compound	space group	system	theory	remark	result	expt.
orthorhombic Si₄C₃Ge	Amm2	-	SCAN	-	electronic density of states near the Fermi level (within about 0.4 eV) 0.099 states/eV per atom	-
tetragonal NbVO₄	I4₁md	neutral Nb vacancy, 36-atom cell	r2SCAN meta-GGA	-	electronic density of states near the Fermi level (within about 0.4 eV) 0.170 states/eV per atom; spin polarisation of the electronic states near the Fermi level 99.13 %; M_tot per cell 7 μ_B; highest spin magnetic moment among all atomic sites 1.311 μ_B	-
RuHf2NbO8	Cmm2	-	DFT (PBE)	doubtful: the average over energy may be far from the value at the Fermi level itself, and can even change the other way	electronic density of states near the Fermi level (within about 0.4 eV) 0.309 states/eV per atom; spin polarisation of the electronic states near the Fermi level -75.33 %	-
orthorhombic Si₃C	Imm2	-	rev-vdW-DF2	-	electronic density of states near the Fermi level (within about 0.4 eV) 0.120 states/eV per atom	-
monoclinic Hf₂TiIrSi₄	Pm	Zr substituting for Hf (site 1 of 2), 25% Zr	r²SCAN+rVV10	-	electronic density of states near the Fermi level (within about 0.4 eV) 0.436 states/eV per atom	-
Nb	-	-	DFT-LDA	-	electronic density of states near the Fermi level (within about 0.4 eV) 1.320 states/eV per atom	-
hexagonal Rb₃Bi	P6₃/mmc	neutral Rb vacancy (11-fold site), 24-atom cell	DFT (PBE)	doubtful	electronic density of states near the Fermi level (within about 0.4 eV) 0.360 states/eV per atom	-
rhombohedral Ti₂CN	R3̄m	O substituting for C, 25% O	r2SCAN meta-GGA	-	electronic density of states near the Fermi level (within about 0.4 eV) 0.337 states/eV per atom	-
monoclinic ordered Ba₀.₇₅Sr₀.₂₅Si₂	C2/m	In substituting for Si (site 3 of 4), 1 in 24	DFT (PBEsol)	-	electronic density of states near the Fermi level (within about 0.4 eV) 0.354 states/eV per atom	-
rhombohedral Lu₂Zn₁₇	R3̄m	-	AM05	-	electronic density of states near the Fermi level (within about 0.4 eV) 0.218 states/eV per atom	-
MoSi3C4	P3m1	neutral C vacancy (site 1 of 4), 32-atom cell	r2SCAN meta-GGA	doubtful: the average over energy may be far from the value at the Fermi level itself, and can even change the other way	electronic density of states near the Fermi level (within about 0.4 eV) 0.298 states/eV per atom	-
antifluorite Be₂B	-	Ni substituting for Be, 1 in 32	DFT (PBEsol)	-	electronic density of states near the Fermi level (within about 0.4 eV) 0.239 states/eV per atom	-
NaMnP	P4/nmm	S substituting for P, 25% S	DFT (PBEsol)	-	electronic density of states near the Fermi level (within about 0.4 eV) 0.609 states/eV per atom; spin polarisation of the electronic states near the Fermi level -8.45 %; M_tot per cell 6.331 μ_B; highest spin magnetic moment among all atomic sites 1.562 μ_B	-
trigonal NbMoSe₃Te	P3m1	-	rev-vdW-DF2	doubtful: the average over energy may be far from the value at the Fermi level itself, and can even change the other way	electronic density of states near the Fermi level (within about 0.4 eV) 0.474 states/eV per atom	-
InAl	Pm	-	DFT-LDA	-	electronic density of states near the Fermi level (within about 0.4 eV) 0.410 states/eV per atom	-
hexagonal MoP	P6̄m2	S substituting for P, 5.56% S	DFT-LDA	-	electronic density of states near the Fermi level (within about 0.4 eV) 0.361 states/eV per atom	-
trigonal TaMoS₃Se	P3m1	I substituting for S (site 1 of 3), 1 in 12	DFT-LDA	-	electronic density of states near the Fermi level (within about 0.4 eV) 0.250 states/eV per atom	-
TaNbAl6	C2/m	neutral Ta-on-Al antisite (next to 8 Al, 3 Nb and 1 Ta), 24-atom cell	DFT (PBE)	-	electronic density of states near the Fermi level (within about 0.4 eV) 0.323 states/eV per atom	-
trigonal ordered GaP₀.₅Sb₀.₅	P3m1	neutral antisite Ga on the P sublattice, 36-atom cell	PBE+D3(BJ)	-	electronic density of states near the Fermi level (within about 0.4 eV) 0.176 states/eV per atom	-
famatinite Cu₃SbS₄	I4̄2m	Pd substituting for Cu (site 1 of 2), 1 in 12	r2SCAN meta-GGA	-	electronic density of states near the Fermi level (within about 0.4 eV) 0.329 states/eV per atom	-
hexagonal TiNbAlC	P6̄m2	-	r2SCAN meta-GGA	-	electronic density of states near the Fermi level (within about 0.4 eV) 0.326 states/eV per atom	-
monoclinic Mo₃ReS₄Se₄	Pm	Br substituting for S (site 2 of 4), 25% Br	PBE+D3(BJ)	-	electronic density of states near the Fermi level (within about 0.4 eV) 0.205 states/eV per atom	-
δ-HfN	-	-	r2SCAN meta-GGA	-	electronic density of states near the Fermi level (within about 0.4 eV) 0.297 states/eV per atom; polycrystalline shear modulus in the Voigt-Reuss-Hill approximation 169.0 GPa; aggregate Young's modulus Y (VRH) 425.1 GPa; C11 627.0 GPa; C12 124.8 GPa; C44 129.0 GPa	shear modulus = 141 GPa (isotropic average), Young's modulus = 420 GPa (ceramic, 298 K, 5% porosity), C11 = 679 GPa (rock salt), C12 = 119 GPa (rock salt), C44 = 150 GPa (295 K, neutron scattering)
WTiS2Te2	P-6m2	-	r²SCAN+rVV10	-	electronic density of states near the Fermi level (within about 0.4 eV) 0.407 states/eV per atom; spin polarisation of the electronic states near the Fermi level 16.73 %; highest spin magnetic moment among all atomic sites 0.688 μ_B	-